SrZnO2 (space group Pnma) by DFT-LDA -> calculated VBM–CBM gap 2.04 eV; vs experiment: SrZnO2 (Pnma): band gap 3.95 eV (nanostructure, optical absorption edge)
InAl4As4Sb (space group Imm2) by GW (G0W0@r2SCAN) -> calculated VBM–CBM gap 1.79 eV
Mg3CdTe4 (space group P-43m), under 4 GPa pressure by M11 -> calculated VBM–CBM gap 7.33 eV; vs experiment: Mg3CdTe4 (alloy, F-43m): band gap 2.8 eV (film)
WSnO4 (space group Pnna), +0.5% biaxial strain parallel to (001) by DFT (r2SCAN) (remark: doubtful: two programs disagree under PBEsol) -> calculated VBM–CBM gap 1.56 eV; vs experiment: unstrained WSnO4 (α, Pnna): band gap 1.7 eV (approximate)